| crystal | space group | case | functional | remark | calculated band gap [eV] | experimental value |
|---|---|---|---|---|---|---|
| half-Heusler NiErSb | F-43m | under biaxial strain of +2% in the (110) plane, other dimensions fixed | DFT-PBEsol | - | 0.00 | - |
| Pd3Si4 | C2/m | under biaxial strain of +2% in the (001) plane | DFT-PBEsol | - | 0.00 | - |
| Zn5Mg2Se2Te5 | R3m | cell parameters taken from Mg2Cd5Se2Te5 | DFT (LDA) | - | 0.36 | - |
| Ta2PbKO6 | Fm-3m | +2% [110] uniaxial strain | DFT-r2SCAN | - | 0.00 | - |
| ZrFe2Ge2 | I4/mmm | - | DFT-r2SCAN | - | 0.00 | - |
| ZrSe3 (zirconium triselenide) | Cmcm | under biaxial strain of -3% in the (010) plane | HSE06+D3(BJ) | doubtful | 0.46 | unstrained ZrSe3 (P21/m): band gap = 1.1 eV (single crystal, 295 K, optical absorption) |
| Sc4SiGeS2 | P2/m | - | DFT-HSE06 | - | 0.00 | - |
| Mg5CaAs4 | P-3m1 | under biaxial strain of +2% in the (0001) plane | DFT-PBEsol | - | 0.72 | - |
| HgPb5Se6 | C2/m | under biaxial strain of +1.5% in the (001) plane, other dimensions fixed | DFT-HSE06 | - | 0.76 | - |
| ZnMgSe2 | R3m | under biaxial strain of +0.8% in the (10-10) plane | DFT-PBEsol | - | 1.50 | - |
| In6AgBa | P4/mmm | - | DFT-PBEsol | - | 0.00 | - |
| Hg2Mn2MgTe5 | Imm2 | - | DFT-HSE06 | - | 1.11 | - |